{"compound": "CdSe", "space_group": "Pmmn", "method": "Stillinger-Weber (force field)", "volume per atom [Å³ per atom]": 32.4, "measured": "CdSe (P63mc): volume 28.05 Å³/atom (diffraction)"}